Computed values

With GGA-PBEsol, we obtain for La$_2$NiPdSi$_4$ [Amm2] a volume per atom of 18.5 Å³ per atom.
Calculations on TaVMoSi6 [P2] with WC (remark: doubtful: it includes the strain energy of another functional's geometry) yield a ΔE$_f$ of -0.52 eV per atom.
Calculations on HfO$_4$Zr [P-4m2] (+1.6% [001] uniaxial strain) with SevenNet-0 (machine-learned potential) yield a volume per atom of 11.6 Å³ per atom.
With MACE-MPA-0+D3(BJ) (machine-learned potential), we obtain for BGa$_5$N$_6$ [R3] a ΔE$_f$ of -0.62 eV per atom.
With WC, we obtain for InN$_2$Sc [P4/mmm] (remark: doubtful) a harmonic mean of the directional hole effective masses of 0.516 m_e.
With B3LYP, we obtain for SSeW [P-3m1] ([11-20] axis strained by +1.5%, remaining dimensions unchanged) a computed band gap E$_g$ of 1.71 eV. In the lab, SSeW (P3m1) shows an optical gap of 1.84 eV (film, 1 layer, photoluminescence band centre).
Calculations on an isolated sheet of In$_4$SSe$_2$Te$_3$ (at the lattice parameters of Sb$_4$SSe$_2$Te$_3$) with HSE06@PBE (remark: doubtful) yield a VBM depth below vacuum of 4.61 eV.
Calculations on Cu$_4$HN [P-43m] ((001) biaxial strain, ε = +1.2%) with PET-OMat-S (machine-learned potential) yield a lowest zone-center optical phonon frequency (negative if imaginary) of 58.47 cm⁻¹.
With mBJ, we obtain for Li2LaBiS4 [C2/m] an electron effective mass of 0.58 m_e.
With SevenNet-0+D3(BJ) (machine-learned potential), we obtain for AlAsInSb [Pmm2] ((100) biaxial strain, ε = -0.75%) a volume per atom of 28.4 Å³ per atom.
Calculations on an isolated sheet of In$_2$SeTe with GGA-PBEsol yield an electron affinity χ of 3.78 eV.
With r2SCAN meta-GGA, we obtain for C36 Co$_2$Nb (at 10 GPa) a lattice constant a of 4.662 angstrom, a cell length c of 15.21 angstrom, a density ρ of 9.781 g/cm^3, a nearest-neighbor distance averaged over all atoms of 2.456 angstrom, a shortest Co–neighbor distance in the first coordination shell of 2.309 angstrom and a longest Co bond length in the first coordination shell of 2.352 angstrom. As measured, Co2Nb (C36, P63/mmc) at ambient pressure has a = 4.74, c = 15.46 Å.
With GGA-PBEsol, we obtain for HfO$_8$Si$_3$ [P3] (at the lattice parameters of GeSi$_3$O$_8$) a harmonic mean of the directional hole effective masses of 2.173 m_e.
Calculations on hexagonal Co4FeDy [P-6m2, no. 187] with GGA-PBEsol yield a volume per atom of 13.1 Å³ per atom.
Calculations on I$_3$NaPb [Pm-3m] with BLYP yield a compression modulus of 12 GPa.
With SevenNet-l3i5 (machine-learned potential), we obtain for LaSiGeNbO8 [I-4m2] a volume per atom of 12.6 Å³ per atom.
Calculations on BiCa$_6$N$_2$Sn [Fm-3m] with AM05 yield a computed band gap E$_g$ of 0.00 eV.
Calculations on Al$_2$CoCu [R3m] ((10-10) biaxial strain, ε = +2%) with MACE-MPA-0 (machine-learned potential) yield a total energy per atom referenced to zero strain of 5.600 meV per atom and an average in-plane normal stress (+ tensile, − compressive) of 3.226 GPa.
Calculations on Al$_2$AsSb [R3m] ((0001) biaxial strain, ε = +0.8%) with PBE+D3 yield a volume per atom of 26.6 Å³ per atom.
Calculations on an isolated sheet of Bi$_2$GeTe$_4$ (isotropic in-plane strain of +1.5%) with HSE06 hybrid DFT yield a computed band gap E$_g$ of 0.50 eV.
Calculations on B$_3$N$_2$P [Amm2] with r2SCAN+D3(BJ) (remark: doubtful) yield a ΔE$_f$ of -0.33 eV per atom.
With SevenNet-l3i5 (machine-learned potential), we obtain for α-Ti a volume per atom of 17.4 Å³ per atom. When Ti (P63/mmc) is measured, the volume is 17.66 Å³/atom (diffraction).
With MACE-MPA-0 (machine-learned potential), we obtain for C$_2$N$_2$Nb$_3$Ti [P-6m2] a ΔE$_f$ of -0.91 eV per atom.
Calculations on rock salt InN ((001) biaxial strain, ε = +0.75%) with GGA-PBE (remark: doubtful) yield an electronic DOS in a window of about ±0.2 eV centered on the Fermi energy of 0.019 states/eV per atom.
Calculations on MoP [P4/nmm] with TPSS yield an electronic DOS in a window of about ±0.4 eV centered on the Fermi energy of 0.441 states/eV per atom.
Calculations on β-InSe [P6$_3$/mmc] with PBE+D4 yield a volume per atom of 29.7 Å³ per atom.
With GGA-PBEsol, we obtain for O$_2$Si [P6$_2$22] a volume per atom of 13.8 Å³ per atom. As measured, it has a volume of 13.23 Å³/atom (diffraction).
Calculations on Al$_2$BiO$_6$Y [R32] with HSE06@PBE yield a computed band gap E$_g$ of 3.79 eV.
With GGA-PBEsol, we obtain for Na$_2$NbO$_6$Ta [R3] (remark: doubtful) a harmonic mean of the directional hole effective masses of 4.610 m_e.
With PBE+U, we obtain for Cr$_2$F$_9$PbTl [C2/c] a volume per atom of 15.1 Å³ per atom.
Calculations on Lu$_3$Se$_4$Zr [Pm-3m] with GGA-PBEsol (remark: doubtful) yield an electronic DOS in a window of about ±0.2 eV centered on the Fermi energy of 0.627 states/eV per atom.
Calculations on α-GeTe [R3m] with PET-OMAD-S (machine-learned potential) yield a lowest zone-center optical phonon frequency (negative if imaginary) of 76.49 cm⁻¹.